Calculated properties

crystal	space group	case	functional	remark	result	experiment
Ga3Ir4Ni	I4/mmm	-	r²SCAN	the magnetic order is undecided	magnetization M 0.2 μB per atom	-
PbCa2O4	Pbam	-	r²SCAN	-	magnetization M 0.0 μB per atom	-
AsP3S6	P2_1/m	-	HSE06+D3	-	volume per atom 24 Å^3/atom	-
Ti5NbC4	C2/m	(11-2) surface	r²SCAN	-	E_vac − E_F 3.8 eV	-
TiKON	P4/nmm	face: (0 0 1)	r²SCAN, with faces that a learned potential relaxed and DFT didn't	-	5 nm particle formation energy from slabs optimized with a machine learning potential rather than DFT -2.032 eV per atom	-
Sr2Nb2O7	P21	-	r²SCAN	-	weighted surface energy of the Wulff shape 0.75 J m⁻²; percentage of total facet area from the dominant form in the equilibrium morphology 51 %; Wulff shape flatness 1.88	-
GaCo2Sb(100) surface	C2/m	-	r²SCAN	on (100), next to Co	CH4 dissociation barrier starting from the gas-phase molecule at the r2SCAN level 0.34 eV; DFT-r2SCAN reaction barrier for CH4 dissociation from the adsorbed molecular precursor 0.63 eV; E_TS(CH4 dissociation, r²SCAN) 0.34 eV; r2SCAN dissociative adsorption energy of CH4 (adjacent fragments) 0.14 eV	-
TiMoN2	P63/mmc	-	r²SCAN	-	volume per atom 10 Å^3/atom	-
NbTa3Li4O12(10-11) surface	R3	-	r²SCAN	-	E_surf 1.3 J m⁻²	-
Na2Si2O5	Aem2	-	AFQMC on the volume (with the RPA's size correction and r²SCAN's curve)	-	AFQMC equilibrium volume 14.17 Å^3/atom; bulk modulus from auxiliary-field quantum Monte Carlo 52 GPa	Na2Si2O5 (P21/c): volume = 13.09 Å³/atom (diffraction)
NbRhBa2O6	Fm-3m	-	HSE06	-	calculated band gap 2.9 eV	-
SnKCl3	Pnma	-	r²SCAN+rVV10	-	calculated smallest valence-to-conduction band separation at the same k-point 1.84 eV	-